- Se (selenium) (C2/m): MS2 mean atomic volume 22.5 Å³/atom [lab value: Se (P21/c): volume 28.47 Å³/atom (173 K, diffraction)]
- Zr2Si3Ge5 (R3m): PBE mean atomic volume 24.5 Å³/atom
- In3BP4 (P-43m), pressure: 1.5 GPa: PBE mean atomic volume 21.5 Å³/atom
- SiC (silicon carbide) (Pmm2): MEAM (force field) mean atomic volume 10.6 Å³/atom [lab value: SiC (R3m): volume 10.33 Å³/atom (diffraction)]
- Sn2ScTaO6 (Fm-3m), pressure: 5 GPa: PET-MAD-S 1.6 (machine-learned potential) mean atomic volume 12.9 Å³/atom
- La2Ni2I (P-6m2): PBE mean atomic volume 26.4 Å³/atom
- CoGa2 (P4/mmm): PBEsol mean atomic volume 13.8 Å³/atom
- GaIn3O6 (R-3): SevenNet-l3i5 (machine-learned potential) mean atomic volume 13.0 Å³/atom
- HfMoC2 (R3m): MACE-MPA-0 (machine-learned potential) mean atomic volume 14.2 Å³/atom
- Co4B3 (C2/c), ε_[100] = +1%, uniaxial: PET-OMat-S (machine-learned potential) mean atomic volume 8.3 Å³/atom
- rock-salt AgF (Fm-3m): LDA mean atomic volume 13.8 Å³/atom [lab value: volume 14.89 Å³/atom (diffraction)]
- Ba2SnTiO6 (P4/mmm): CHGNet 0.3.0+D3(BJ) (machine-learned potential) mean atomic volume 13.7 Å³/atom